Computed values

We ran r2SCAN on BaCdF₄ (R3̄m) and found that its ΔEf is -3.25 eV atom⁻¹.

When Ti6AlSiC4 (P-6m2) (at 4 GPa) is calculated with PBE, the volumetric strain is -2.225 %.

When SnSi7C8 (Pm) (-0.75% biaxial strain in the (001) plane) is calculated with PBE, the orientationally averaged effective hole mass (harmonic average) is 0.666 m0, the energy difference ΔE with respect to the unstrained lattice is 2.132 meV per atom and the ⟨σ∥⟩ (tension positive) is -4.046 GPa.

When Na4Au3 (Cmmm) is calculated with MACE-MPA-0 (machine-learned potential), the G_Hill is 9.33 GPa and the Hill Young's modulus EH is 24.63 GPa.

We ran LDA on NiAl3 (R-3m) (-0.75% biaxial strain in the (0001) plane) and found that its electronic DOS in a window of about ±0.2 eV centered on the Fermi energy is 0.294 states/eV per atom, its Fermi-surface average of vF is 7.265 10⁵ m/s, its energy difference ΔE with respect to the unstrained lattice is 0.777 meV per atom and its ⟨σ∥⟩ (tension positive) is -1.371 GPa.

When B20 RuGe (P213) is calculated with HSE06@PBE (remark: doubtful: the step to a band edge, which was taken from another method's bands, may not hold here), the theoretical band gap Eg is 0.21 eV. As measured, RuGe (P213) has a band gap of 0.15 eV (B20 cubic, ceramic, electrical resistivity).

We ran SevenNet-l3i5 (machine-learned potential) on titanium(III) nitride and found that its B0 is 290 GPa. When it is measured, the bulk modulus is 282 GPa (powder, radial X-ray diffraction in a diamond-anvil cell at 54.7 degrees).

When AgCoAl (I4mm) (+3% biaxial strain in the (001) plane) is calculated with revPBE, the electronic DOS in a window of about ±0.2 eV centered on the Fermi energy is 0.489 states/eV per atom.

We ran PBE on Ca₃TiCP₂ (P6̄m2) (on the lattice of Ca3TiCAs2) and found that its electronic DOS in a window of about ±0.4 eV centered on the Fermi energy is 0.604 states/eV per atom and its highest spin magnetic moment among all atomic sites is 0.510 Bohr magnetons.

We ran PBE+D3(BJ) on BiSbSe3 (R3m) and found that its atomic volume is 27.2 Å^3/atom.

We ran r2SCAN on BaAl2 (Fd-3m) (remark: without LO-TO splitting) and found that its highest Γ-point phonon frequency is 242 cm^-1.

We ran PBE on PdNiAg₂ (Pmmm) (no spin) and found that its theoretical band gap Eg is 0.00 eV.